Simulation summary

## Y2HfZrN4 (space group P2/m), neutral Y vacancy (site 1 of 2), 64-atom cell, from the pure elements
r2SCAN+SOC results
remark: doubtful: it includes the strain energy of another functional's geometry
defect formation enthalpy ΔH_f: 2.71 eV

## HfZr2Cu (space group P4/mmm)
r2SCAN meta-GGA results
mean density of states in a window of roughly ±0.4 eV centred on E_F: 0.849 states/eV per atom

## Ba2Cu2O3, (100) film, about 13 Å thick (on the ordered crystal's own axes), with Sr for the outermost Ba
DFT (PBEsol) results
ionization potential (IP): 3.81 eV

## CaPd₂NiGa₄(10-10) slab (space group R-3m), 4.8 Å slab
HSE06 hybrid DFT results
mean density of states in a window of roughly ±0.2 eV centred on E_F: 0.384 states/eV per atom

## HfCo₄Ge₆(0 0 1) slab (space group I-42m), 8.5 Å slab
r2SCAN meta-GGA results
work function: 5.06 eV

## La2Au3Cu (space group Pmm2), neutral Cu-on-Au antisite (next to 3 Au), 24-atom cell
DFT (PBEsol) results
mean density of states in a window of roughly ±0.4 eV centred on E_F: 0.694 states/eV per atom

## YAgSe2 (space group P-3m1), (11-20) surface, 8.0 Å film
mBEEF results
ionization potential (IP): 5.75 eV

## monoclinic silver(I) carbonate
r2SCAN meta-GGA results
a-axis length: 3.180 Å
unit-cell parameter b: 9.643 Å
c-axis length: 4.903 Å
conventional unit cell angle β: 93.59 degrees
measured: a = 4.852, b = 9.549, c = 3.254 Å (295 K, synchrotron X-ray powder diffraction, on the paper's own axes)

## CdZn₆Te₇ (space group R3m)
HSE06 hybrid DFT results
calculated width of the largest electronic gap close to E_F: 1.845 eV
calculated occupied-unoccupied gap: 1.845 eV

## Ba₂ScPd₄Sb₃ (space group C222), La_Ba defect, 1 of 6 replaced
r2SCAN+SOC results
remark: doubtful: it includes the strain energy of another functional's geometry
ΔE_sub: -0.55 eV

## PbCdZn₆Se₈ (space group P-42m), neutral Liᵢ defect, 32-atom simulation cell, with respect to the elemental phases
HSE06 hybrid DFT results
remark: doubtful: it includes the strain energy of another functional's geometry
defect formation enthalpy ΔH_f: 0.34 eV

## KBS2 (space group R-3c)
BEEF-vdW results
calculated band-gap energy: 2.87 eV

## Pb₂SnSe₃ (space group P2/m), I_Se defect (site 3 of 4), 1 of 12 replaced
r2SCAN meta-GGA results
calculated occupied-unoccupied gap: 0.000 eV

## GaAl₅As₄Sb₂ (space group P3m1), neutral V_As defect (site 3 of 4), 48-atom simulation cell, with respect to the elemental phases
DFT (PBEsol) results
defect formation enthalpy ΔH_f: 3.70 eV

## Rh₂Co, thin (0001)-oriented layer, ~13 Å slab cut parallel to the {111} planes of the cubic parent structure
HSE06 hybrid DFT results
total magnetic moment per atom: 1.40 Bohr magnetons per atom

## LaHfAu₂Ga₂ (space group Amm2)
r2SCAN+SOC results
mean density of states in a window of roughly ±0.4 eV centred on E_F: 0.584 states/eV per atom